Calculated properties

Compound, Space group, System, Method, Remark, Result, experiment
orthorhombic In₂Fe, Fmmm, -, LDA (VWN), -, N(E) within ~0.4 eV of E_F 0.804 states/eV per atom; maximum spin magnetic moment on a single atom 2.024 μB, -
K2NiF4-type distrontium titanate, -, +2% equibiaxial strain in (110), PET-OMat-S (machine-learned potential), -, average volume per atom 14 Å^3/atom, unstrained Sr2TiO4 (I4/mmm): volume = 13.58 Å³/atom (diffraction)
2H-indium monoarsenide, -, -, CHGNet 0.3.0 (machine-learned potential), -, average volume per atom 30 Å^3/atom, InAs (F-43m): volume = 27.79 Å³/atom (diffraction)
hexagonal ZrMoSe₄, P6̄m2, +2% equibiaxial strain in (0001), DFT-LDA, -, wavenumber of the lowest-lying optical phonon at the Brillouin zone centre (negative if imaginary) 18.59 cm^-1, -
tetragonal FeCuLiF₆, P4₂nm, -, r2SCAN meta-GGA, -, net magnetization 0.4 μB per atom, -
tetragonal TaFeCuO₄, P4₃22, -, PBE+U, -, average volume per atom 12 Å^3/atom, -
cubic TiGe, F4̄3m, lattice parameters set to SnGe values, DFT (PBE), -, average nearest-neighbor distance 2.691 Å; mean distance d_avg of the 4 nearest atoms from the Ti site 2.691 Å, -
hexagonal ordered W₀.₇₅Mo₀.₂₅S₂, P6̄m2, under uniaxial strain of +1% in the [11̄00] direction, r2SCAN+rVV10, without LO-TO splitting, maximum zone-center phonon frequency (no LO-TO splitting) 471 cm^-1, -